DFT results

PBE gives MnP-type NiSi in Pnma an atomic volume of 12.2 Å^3/atom. Experiment gives NiSi (Pnma) a volume of 12.10 Å³/atom (diffraction).
PBEsol predicts that monoclinic Cu3AgIn4S8 (copper silver indium sulfide) in C2 has an atomic volume of 21.5 Å^3/atom.
CHGNet 0.3.0 (machine-learned potential) gives tetragonal Ti4AgCu intermetallic in P4/mmm (remark: doubtful: it relaxed to a cell whose proportions differ from the given one's by over 8%) an atomic volume of 16.4 Å^3/atom.
EAM (force field) predicts that Fe2Co in Fmmm has an atomic volume of 11.5 Å^3/atom.
PBEsol gives marcasite-type sodium hyperoxide an atomic volume of 12.3 Å^3/atom. Experimentally, NaO2 (Pnnm) has a volume of 13.53 Å³/atom (diffraction).
r2SCAN predicts that orthorhombic Pb2HfSnO6 (lead hafnium tin oxide) in Pmm2 has an atomic volume of 14.0 Å^3/atom.
vdW-DF-C09 predicts that cubic Al3InAs4 (aluminum indium arsenide) in P-43m has an atomic volume of 24.5 Å^3/atom.
PBE+D3 predicts that Bi2Sb2Se3Te3 in C2/m has an atomic volume of 31.2 Å^3/atom.
AM05 gives rock salt magnesium monosulfide in Fm-3m an atomic volume of 17.8 Å^3/atom. As measured, MgS (Fm-3m) has a volume of 17.61 Å³/atom (diffraction).
MACE-MPA-0+D3(BJ) (machine-learned potential) gives tetragonal yttrium oxide iodide in P4/nmm an atomic volume of 23.9 Å^3/atom.
PBE gives cubic Li2PdGa intermetallic in F-43m an atomic volume of 14.4 Å^3/atom.
PET-OMAD-S (machine-learned potential) predicts that trigonal InAlPSb in P3m1 has an atomic volume of 27.1 Å^3/atom.
SevenNet-l3i5 (machine-learned potential) predicts that orthorhombic IrCo2 intermetallic in Immm has an atomic volume of 12.0 Å^3/atom.
MACE-MPA-0 (machine-learned potential) predicts that C11b niobium disilicide in I4/mmm has an atomic volume of 14.7 Å^3/atom. When NbSi2 (P6222) is measured, the volume is 14.60 Å³/atom (diffraction).
PW91 gives cubic Pb4Te3Se in Pm-3m an atomic volume of 33.9 Å^3/atom.
SevenNet-l3i5 (machine-learned potential) gives trigonal BaSr2HfTi2O9 in P-3m1 an atomic volume of 13.2 Å^3/atom.
PET-OMAD-S (machine-learned potential) predicts that trigonal yttrium oxide fluoride has an atomic volume of 12.9 Å^3/atom. In experiments on YOF (R-3m), the volume is 13.10 Å³/atom (diffraction).
MACE-MPA-0 (machine-learned potential) gives monoclinic hafnium titanate in P2/c an atomic volume of 13.0 Å^3/atom.
PBEsol predicts that BeFeCo2 in Fm-3m has an atomic volume of 9.8 Å^3/atom.
PW91 gives cubic spinel zinc gallium oxide an atomic volume of 10.8 Å^3/atom.
SevenNet-l3i5+D3(BJ) (machine-learned potential) predicts that monoclinic potassium aurate(III) in P21/c has an atomic volume of 16.2 Å^3/atom. Experiment gives KAuO2 (Pmmm) a volume of 15.75 Å³/atom (diffraction).
PET-OMAD-S (machine-learned potential) predicts that monoclinic SnGe5N8 in Pm has an atomic volume of 13.0 Å^3/atom.
MACE-MPA-0 (machine-learned potential) gives monoclinic SiGe3O8 in C2 an atomic volume of 15.9 Å^3/atom.
PBEsol gives wurtzite AlAs in P63mc an atomic volume of 22.9 Å^3/atom. In the lab, AlAs (F-43m) shows a volume of 22.67 Å³/atom (diffraction).